With r²SCAN+D4, we obtain for (HNO3)(XeF2) (Pnma) a G of 6 GPa and an E-modulus of 16 GPa. With DFT (r2SCAN), we obtain for Ra3Al5 (P63/mmc) a G of 20 GPa and an E-modulus of 51 GPa. With r²SCAN+rVV10, we obtain for Ca3Sb2Te2S4 (R-3m) a G of 25 GPa and an E-modulus of 63 GPa. With DFT (r2SCAN), we obtain for MnNi6Al (Fm-3m) a G of 98 GPa and an E-modulus of 252 GPa. With DFT (r2SCAN), we obtain for Ir5Sn7 (I4mm) a G of 68 GPa and an E-modulus of 179 GPa. With r²SCAN+rVV10, we obtain for La12Sn5Se28 (P1) a G of 22 GPa and an E-modulus of 59 GPa. Calculations on Ca4YTe5 (I4/mmm) with r²SCAN+rVV10 yield a G of 29 GPa and an E-modulus of 73 GPa. Calculations on γ-Fe2SiO4 (Fd-3m) with r²SCAN+U yield a G of 66 GPa and an E-modulus of 178 GPa. In experiments on it, the shear modulus is 73.6 GPa (ultrasonic interferometry). In experiments on Fe2SiO4 (Pnma), the Young's modulus is 141 GPa (296 K, from the bulk modulus and Poisson's ratio measured by Chung). Calculations on PuPd8 (I4/mmm) with DFT (r2SCAN) yield a G of 44 GPa and an E-modulus of 120 GPa. Calculations on alpha-PbO2-type TiO2 with DFT (r2SCAN) yield a G of 94 GPa and an E-modulus of 248 GPa. Measurements on TiO2 (phase not stated) find a shear modulus of 112 GPa (298 K, isotropic average from single-crystal elastic constants) and a Young's modulus of 283 GPa (298 K, isotropic average from single-crystal elastic constants). Calculations on LaCrO3 (Pnma) with r²SCAN+U yield a G of 99 GPa and an E-modulus of 252 GPa. Calculations on InSbBr6 (C2) with r²SCAN+rVV10 yield a G of 8 GPa and an E-modulus of 19 GPa. Calculations on RaSrV4N8 (P-31m) with DFT (r2SCAN) yield a G of 47 GPa and an E-modulus of 121 GPa. With r²SCAN+rVV10, we obtain for TiTa4S10 (R3m) a G of 30 GPa and an E-modulus of 75 GPa. Calculations on Cu8Cd4Sn3TaTe8Se8 (Imm2) with r²SCAN+rVV10 yield a G of 19 GPa and an E-modulus of 51 GPa. With DFT (r2SCAN), we obtain for SrMg2P2 (P-3m1) a G of 45 GPa and an E-modulus of 107 GPa. Calculations on MnRh3 (Pm-3m) with r²SCAN+rVV10 yield a G of 120 GPa and an E-modulus of 307 GPa. With r²SCAN+rVV10, we obtain for BTe (P63/mmc) a G of 33 GPa and an E-modulus of 79 GPa. With DFT (r2SCAN), we obtain for YW15Rh48 (Fmm2) a G of 145 GPa and an E-modulus of 374 GPa. Calculations on ErInTe2 (R-3m) with DFT (r2SCAN) yield a G of 21 GPa and an E-modulus of 53 GPa. Calculations on half-Heusler MgCuBi (F-43m) with DFT (r2SCAN) yield a G of 34 GPa and an E-modulus of 87 GPa. Calculations on YHTe (P-6m2) with DFT (r2SCAN) yield a G of 55 GPa and an E-modulus of 131 GPa. With DFT (r2SCAN), we obtain for Ta5Sb4 (I4/m) a G of 58 GPa and an E-modulus of 148 GPa. With DFT (r2SCAN), we obtain for CaPt3Ge (P4/nmm) a G of 59 GPa and an E-modulus of 156 GPa.